With RPBE, we obtain for BaPtSi3 (No. 107) (-1.5% [001] uniaxial strain) a mean atomic volume of 20.3 A^3/atom.
With DFT (LDA), we obtain for ScGeSe2I (No. 119) ((001) biaxial strain, ε = -1.6%) a mean atomic volume of 28.2 A^3/atom.
With rigid-ion Morse (force field), we obtain for tetragonal GeO2 (initial structure: rutile) a mean atomic volume of 9.4 A^3/atom. In the lab, it shows a volume of 9.26 Å³/atom (diffraction).
Calculations on zinc-blende SiGe (P = 2 GPa) with DFT (r2SCAN) yield a mean atomic volume of 20.8 A^3/atom.
With DFT (PBEsol), we obtain for Hf3ZrO8 (No. 38) a mean atomic volume of 10.9 A^3/atom.
With DFT (PBEsol), we obtain for SrAgFeO3 (No. 10) a mean atomic volume of 14.5 A^3/atom.
With PBE+D3(BJ), we obtain for 1T-SnSe2 (+2% [1-100] uniaxial strain) a mean atomic volume of 25.7 A^3/atom. In the lab, unstrained SnSe2 (P-3m1) shows a volume of 25.64 Å³/atom (diffraction).
Calculations on CdSnSeTe (No. 156) with DFT (PBE) yield a mean atomic volume of 34.9 A^3/atom.
Calculations on Au3Sn (No. 187) with DFT (LDA) yield a mean atomic volume of 18.5 A^3/atom.
Calculations on AlNbO4 (No. 2) with DFT (r2SCAN) yield a mean atomic volume of 12.1 A^3/atom.
With PET-OMat-S (machine-learned potential), we obtain for Mn2AuIn (No. 123) a mean atomic volume of 17.4 A^3/atom.
Calculations on AlInGa2S6 (No. 146) ((0001) biaxial strain, ε = +2.4%) with DFT (PBEsol) yield a mean atomic volume of 19.3 A^3/atom.